Ti4CO5 in C2/m, #12, (100) surface, t_film = 12.2 Å by DFT (PBEsol) -> surface energy 0.7 J m⁻²
Mg3CdZn2O6 in C222, #21, Mg_i[0], relative to the pure elements, supercell of 24 atoms by DFT (PBEsol) -> E_f 2.1 eV
NaAcPb2Se4 in I-4m2 by r2SCAN meta-GGA -> volume 30 Å3/atom
Ge8S3Se4Te in Cm, Sb substituting for Se (site 2 of 4), 1 in 12 by rev-vdW-DF2 -> ΔE_sub 1.4 eV
Ba2BiNbO6 in C2/m, #12 by HSE06 hybrid DFT -> calculated largest spacing between adjacent energy levels near the Fermi level 3.094 eV, calculated HOMO-LUMO energy gap ΔEHL 3.094 eV; vs lab value: Ba2BiNbO6 (double perovskite, R-3): band gap = 2.8 eV (film, 300 K, UV-vis-NIR absorption)
O1-NiO2, Cd_Ni, 16.7% Cd doping by HSE06+D3(BJ) -> calculated largest spacing between adjacent energy levels near the Fermi level 1.085 eV, calculated HOMO-LUMO energy gap ΔEHL 1.085 eV, total spin moment per cell 2 μ_B, maximum site-projected spin moment 0.316 μ_B
In2Al4N3P3 in P3m1, #156, Fe_Al (site 4 of 4), sublattice concentration 1/12 by r2SCAN+rVV10 (remark: doubtful: the moment doesn't fit the electron count, so bands are partly filled on this k-mesh) -> total spin moment per cell 4.875 μ_B, maximum site-projected spin moment 3.424 μ_B
Ba2Pd3As3 in Immm, Ca substituting for Ba (next to 8 As and 6 Pd), 1 in 8 by DFT (PBEsol) -> mean density of states in a window of roughly ±0.4 eV centred on EF 0.380 states/eV per atom
PdAuSb2 in P-3m1, #164, (10-10) surface, t_film = 7.4 Å by r2SCAN meta-GGA -> average nearest-neighbor distance 2.711 angstrom, film thickness t from the outermost nuclear positions 5.872 angstrom, shortest interatomic distance 2.669 angstrom
TiTaCo2 in P4/mmm, #123, (110) surface, t_film = 8.0 Å by HSE06 hybrid DFT -> WF 4.3 eV
TaNbC in P3m1, #156 by r2SCAN meta-GGA -> volume 14 Å3/atom
Sr3Si2As4 in C2/c, #15 by PET-OMat-S+D3(BJ) (machine-learned potential) -> formation energy per atom -0.8 eV/atom